Simulation summary

At the PET-OMat-S (machine-learned potential) level, Zr₂IrCo₃Si₄ in P4̄m2, #115 (remark: without LO-TO splitting) shows a highest Γ-point phonon frequency of 472 1/cm.

At the RPA@PBEsol level, MnSi₂ in P4/mmm, #123 (remark: doubtful: it includes the strain energy of another functional's geometry) shows an E_f of 0.0 eV per atom.

At the SCAN+rVV10 level, MgCd2Zn2O5 in I-4m2 (+0.8% biaxial strain in the (001) plane) shows a strain-induced change in total energy of 0.540 meV/atom and a mean in-plane stress σ_∥ (positive = tensile) of 0.587 GPa.

At the r2SCAN level, SrSn₅Te₆ in C2/m, #12 shows a conduction-band effective mass of 0.14 mₑ.

At the r2SCAN+D3(BJ) level, tetragonal CHN in I4mm, #107 (under 4 GPa) (remark: doubtful) shows an orientationally averaged effective hole mass (harmonic average) of 1.847 mₑ.

At the PBEsol level, MgSc₂Rh in P4/mmm, #123 shows a density of electronic states g(E) within roughly 0.2 eV on either side of the Fermi level of 0.811 states/eV per atom.

At the optPBE-vdW level, Sr₂Li₂TiSe₅ in C2/m, #12 (remark: doubtful: it includes the strain energy of another functional's geometry) shows an E_f of -1.6 eV per atom.

At the LDA level, HfZrVSe6 in P3m1 (remark: doubtful: it includes the strain energy of another functional's geometry) shows an E_f of -0.8 eV per atom.

According to r2SCAN, Ba₃SrPd₂O₆ in C2, #5 has a calculated bandgap energy of 0.5 eV.

According to r2SCAN, TiPd₂Ag₄ in C2/m, #12 (+1% uniaxial deformation along [010]) has a distance from Pd to its farthest first-shell neighbor of 3.114 Å.

At the r2SCAN level, FeNi₃S₄ in P4̄3m, #215 (remark: doubtful) shows a V/N of 17 Å3/atom.

According to SevenNet-l3i5 (machine-learned potential), CdHg₄Se₂Te₃ in I4̄m2, #119 has a second-order elastic constant C44 of 16.72 GPa, a Poisson's ratio (Hill) of 0.356, a longitudinal sound speed in the polycrystalline material of 2.752 km/s, a v_t (polycrystal) of 1.301 km/s and a Debye characteristic temperature from elastic data of 134.1 K.

According to LDA (VWN), Ni₃Au in P6₃/mmc, #194 (cell parameters taken from Ni₃In) has a density of electronic states g(E) within roughly 0.2 eV on either side of the Fermi level of 1.964 states/eV per atom, a degree of spin polarisation around E_F of -77.16 % and a maximum spin magnetic moment on a single atom of 0.538 Bohr magnetons.

At the PBEsol level, GeIrF₆ in P3̄, #147 shows a maximum spin magnetic moment on a single atom of 0.239 Bohr magnetons.

According to r2SCANh, InS in Pnnm, #58 has a photon energy at which the absorption coefficient reaches 10 μm⁻¹ of 2.823 eV, a reflectivity at 589 nm of 24.84 %, an index of refraction at 589 nm of 2.987, an index of refraction at 193 nm of 2.003 and an optical extinction coefficient at a wavelength of 193 nm of 2.019.

At the SCAN+rVV10 level, Bi₂In₂Sb₂Te₉ in C2/m, #12 shows an E_f of -0.2 eV per atom.

At the PBEsol level, NaAg₂AlBr₆ in Fm3̄m, #225 shows a V/N of 28 Å3/atom.

According to SG4, SnIn₆Te₁₀ in R3̄m, #166 (cell parameters taken from SnSb₆Te₁₀) has a density of electronic states g(E) within roughly 0.4 eV on either side of the Fermi level of 0.421 states/eV per atom.

According to vdW-DF3-opt2, Rb₂SrCdSb₂ in P4̄m2, #115 has an E_f of -0.6 eV per atom.

At the MACE-MPA-0 (machine-learned potential) level, Cd₅ZnS₃Se₃ in P3m1, #156 ((101̄0) biaxial strain, ε = -1.5%) shows a V/N of 27 Å3/atom.

At the r2SCAN level, D019 WIr3 in P63/mmc shows a lattice constant a of 5.520 Å, a unit-cell parameter c of 4.404 Å, a mass density of 21.73 g/cm3, a mean NN distance of 2.717 Å, a shortest Ir–neighbor distance in the first coordination shell of 2.717 Å and a distance from Ir to its farthest first-shell neighbor of 2.765 Å. Experimentally, it has a = 5.496, c = 4.39 Å (diffraction).

According to r2SCAN, NbAuIn in P63/mmc has a mass density of 11.94 g/cm3, a mean NN distance of 2.791 Å, a lattice constant a of 4.665 Å, a unit-cell parameter c of 5.972 Å and an In-site bond length averaged over the 3 nearest neighbours of 2.693 Å.

According to PBEsol, Pb3HfTiMnO9 in P3m1 has a conduction-band effective mass of 0.75 mₑ.

At the r2SCAN level, In2F3 in C2/m shows a V/N of 18 Å3/atom.

According to HSE06, BaZrO₃ in I4/mcm, #140 (applied [110]–[001] shear of +4.5%) has a calculated minimum vertical band gap of 4.570 eV, a strain-induced change in total energy of 8.560 meV/atom and a tangential stress of 4.151 GPa. As measured, unstrained BaZrO3 (cubic perovskite, Pm-3m) has a smallest direct gap of 4.89 eV (UV-visible transmittance).

At the HSE12+SOC level, Ti₅Ir in Cmmm, #65 shows a calculated bandgap energy of 0.0 eV.

According to PBEsol+DMFT, WFe₃Si₂ in P4/mmm, #123 (under 6 GPa) has a maximum PM-phase persistent d-shell moment of 0.116 Bohr magnetons, a largest equal-time local magnetic moment of any d shell of 1.634 Bohr magnetons and a quasiparticle mass renormalization of 1.242.

At the PBEsol level, Hg₃ZnSe₂Te₂ in R3m, #160 (cell parameters taken from Cd₃ZnSe₂Te₂) shows a second-order elastic constant C44 of 13.60 GPa, a Poisson's ratio (Hill) of 0.366, a longitudinal sound speed in the polycrystalline material of 3.100 km/s, a v_t (polycrystal) of 1.426 km/s and a Debye characteristic temperature from elastic data of 154.6 K.

At the SevenNet-0 (machine-learned potential) level, Ba2AuO2F in R-3m shows a G_VRH of 8.13 GPa, an E_VRH of 23.06 GPa, a second-order elastic constant C11 of 66.88 GPa, a second-order elastic constant C12 of 53.68 GPa, a second-order elastic constant C13 of 35.01 GPa and a second-order elastic constant C33 of 52.20 GPa.

According to mBJ, ordered Sn₀.₅Ge₀.₅O in Pc, #7 ((010) biaxial strain, ε = +1%) has a median optical transition energy of 5.079 eV.

At the PET-OMat-S (machine-learned potential) level, half-Heusler TiPdGe shows a Debye characteristic temperature from elastic data of 357.2 K.

According to mBEEF, Ge2MnTe4 in R-3m (+1.5% biaxial strain in the (0001) plane) has a calculated bandgap energy of 0.0 eV.